GaIn2Sb2As (space group Cm, No. 8) by r2SCAN+D4 (remark: doubtful: it includes the strain energy of another functional's geometry) -> heat of formation -0.25 eV/atom
rock-salt PbSe (space group Fm-3m), (001) surface, 9.2 Å film by HSE03 -> calculated band gap E_g 1.08 eV [measured: bulk PbSe (Fm-3m): band gap 0.28 eV (direct)]
Re2YGeC (space group Cmcm, No. 63) by MS2 -> electronic DOS in a window of about ±0.4 eV centered on the Fermi energy 0.548 states/eV per atom
Zn2CdMgO4 (space group Amm2, No. 38) by DFT-PBEsol -> mean atomic volume 13.4 A^3/atom
FeSb (11-20) (space group P63/mmc, No. 194), slab thickness = 8.0 Å by DFT-PBEsol -> electronic DOS in a window of about ±0.2 eV centered on the Fermi energy 1.410 states/eV per atom, spin polarization around the Fermi energy -62.72 %, largest atomic spin magnetic moment 2.473 Bohr magnetons
ZrHfSi2O8 (space group I-4m2, No. 119), neutral Li interstitial defect, relative to the pure elements, supercell of 36 atoms by DFT-PBEsol -> energy of formation 1.41 eV
rhombohedral Sb2Se3 (space group R-3m), sheet, 2 layers by HSE06+D3(BJ) (remark: doubtful: the step to a band edge, which was taken from another method's bands, may not hold here) -> E_vac − E_VBM 5.34 eV [measured: Sb2Se3 (orthorhombic, Pbnm setting, Pnma): ionisation energy 5.13 eV ((100) face, XPS valence band edge and secondary electron cut-off)]
GaAl4As3Sb2 (space group R3m, No. 160) by DFT-PBE -> heat of formation -0.30 eV/atom